DFT results

At the r2SCAN+D3 level, cubic perovskite SrGeO₃ shows a lattice constant a of 3.791 Å.
According to HSEsol, SrHfO3 [Pnma] has a lattice constant a of 5.757 Å, a lattice constant b of 8.098 Å and a lattice constant c of 5.718 Å. Experiment gives it a = 4.069 Å (perovskite, on the paper's own axes).
At the RPBE level, orthorhombic PrPt [Pnma] shows a lattice constant a of 7.516 Å, a lattice constant b of 4.674 Å and a lattice constant c of 5.837 Å.
According to PBE+D3, monoclinic Na₂B₈O₁₃ [P2₁/c] has a lattice constant a of 8.429 Å, a lattice constant b of 17.875 Å, a lattice constant c of 6.542 Å and a cell angle β of 96.07 degrees.
At the RPBE level, orthorhombic La₄FeSb₂Se₁₀ [Pbcm] shows a lattice constant a of 15.949 Å, a lattice constant b of 8.107 Å and a lattice constant c of 14.001 Å. Experiment gives it a = 15.596, b = 7.869, c = 13.96 Å (293 K, diffraction, on the paper's own axes).
At the PBE level, cubic SiP₂ shows a lattice constant a of 5.743 Å. In the lab, it shows a = 5.705 Å (pyrite).
At the BLYP level, tetragonal Pb₄Ga₄GeS₁₂ [P4̄2₁c] shows a lattice constant a of 13.285 Å and a lattice constant c of 6.590 Å. Experimentally, it has a = 12.673, c = 6.128 Å.
At the rev-vdW-DF2 level, NaCl-type BaSe shows a lattice constant a of 6.599 Å. Experimentally, BaSe (Fm-3m) has a = 6.61 Å (rock salt, X-ray diffraction).
At the optB88-vdW level, CdI2-type MgI₂ [P3̄m1] shows a lattice constant a of 4.180 Å and a lattice constant c of 6.871 Å. Measurements on it find a = 4.148, c = 6.894 Å (hexagonal).
According to r²SCAN, C15 ZrFe₂ [Fd3̄m] has a lattice constant a of 7.099 Å. In experiments on it, a = 7.064 Å (polycrystal, X-ray diffraction at room temperature).
At the PBE+D3 level, cubic NaBrO₃ [P2₁3] shows a lattice constant a of 6.707 Å. Experimentally, it has a = 6.733 Å (cubic).
According to LAK, cubic GdRh [Pm3̄m] has a lattice constant a of 3.535 Å. In experiments on it, a = 3.435 Å (diffraction).
According to PBE, spinel MnV₂O₄ has a lattice constant a of 8.479 Å. Experimentally, it has a = 8.52 Å (cubic spinel, 298 K).
At the r²SCAN level, alpha-ThC₂ shows a lattice constant a of 6.732 Å, a lattice constant b of 4.255 Å, a lattice constant c of 6.749 Å and a cell angle β of 103.49 degrees. In the lab, it shows a = 6.691, b = 4.231, c = 6.744 Å (monoclinic C2/c, powder, on the paper's own axes).
According to PBE, 211 MAX phase Nb₂AlC has a lattice constant a of 3.119 Å and a lattice constant c of 13.940 Å. In experiments on Nb2AlC (P63/mmc), a = 3.1, c = 13.8 Å (MAX phase).
According to B3LYP, half-Heusler LiCdP [F-43m] has a lattice constant a of 6.176 Å. Experimentally, it has a = 6.089 Å (powder X-ray diffraction).
According to r2SCAN0, gamma-InSe [R3m] has a lattice constant a of 4.022 Å and a lattice constant c of 26.001 Å. In experiments on it, a = 4 Å (rhombohedral, X-ray diffraction).
At the r²SCAN level, spinel MnFe2O4 [Fd-3m] shows a lattice constant a of 8.465 Å. In experiments on it, a = 8.5 Å (spinel, bulk).
At the PBE0 level, C15 NbCr₂ [Fd3̄m] shows a lattice constant a of 6.870 Å. In experiments on it, a = 6.99 Å.
According to r²SCAN, trigonal ZrSeS [P3m1] has a lattice constant a of 3.748 Å and a lattice constant c of 6.266 Å.
According to MS2, rhombohedral TlBiTe₂ [R3̄m] has a lattice constant a of 4.505 Å and a lattice constant c of 23.179 Å. As measured, it has a = 4.526, c = 23.12 Å (X-ray diffraction).
According to r²SCAN, tetragonal ZrSiS [P4/nmm] has a lattice constant a of 3.549 Å and a lattice constant c of 8.145 Å. Measurements on ZrSiS (P4/nmm) find a = 3.55, c = 8.07 Å (diffraction).
According to vdW-DF2, B2 FeAl has a lattice constant a of 2.912 Å. Measurements on it find a = 2.903 Å (CsCl type).
At the revTPSS level, cubic NdB₆ [Pm3̄m] shows a lattice constant a of 4.113 Å. When NdB6 (Pm-3m) is measured, a = 4.11 Å (CaB6 type (D21)).
At the vdW-DF2 level, millerite (NiS) [R3m] shows a lattice constant a of 9.919 Å and a lattice constant c of 3.280 Å. Measurements on it find a = 9.61, c = 3.14 Å (millerite).
At the BEEF-vdW level, cubic Rb₂SnBr₆ shows a lattice constant a of 11.089 Å. Experimentally, it has a = 10.6 Å (J1_1 (K2PtCl6 type), diffraction).
At the revPBE+D3 level, body-centered cubic Li shows a lattice constant a of 3.263 Å. When it is measured, a = 3.51 Å (298 K).
At the HSE06 level, CuAl2-type FeGe₂ shows a lattice constant a of 5.997 Å and a lattice constant c of 4.956 Å. Experimentally, it has a = 5.9, c = 4.94 Å (tetragonal).
At the LDA level, FeSO4 [Pnma] shows a lattice constant a of 8.750 Å, a lattice constant b of 6.287 Å and a lattice constant c of 4.775 Å. Measurements on it find a = 8.704, b = 6.801, c = 4.787 Å (293 K, diffraction, on the paper's own axes).
According to rev-vdW-DF2, trirutile CoSb₂O₆ has a lattice constant a of 4.688 Å and a lattice constant c of 9.461 Å. When it is measured, a = 4.65, c = 9.276 Å (trirutile).
According to PBE, monoclinic Ag₂MoI₄O₁₄ [C2/c] has a lattice constant a of 12.722 Å, a lattice constant b of 5.898 Å, a lattice constant c of 17.789 Å and a cell angle β of 98.25 degrees.
According to SCAN, monoclinic Tl₂TeI₆ [P2₁/c] has a lattice constant a of 7.846 Å, a lattice constant b of 8.446 Å, a lattice constant c of 13.672 Å and a cell angle β of 124.35 degrees. Experimentally, Tl2TeI6 (P21/c) has a = 7.765, b = 8.174, c = 13.756 Å (X-ray powder diffraction, on the paper's own axes).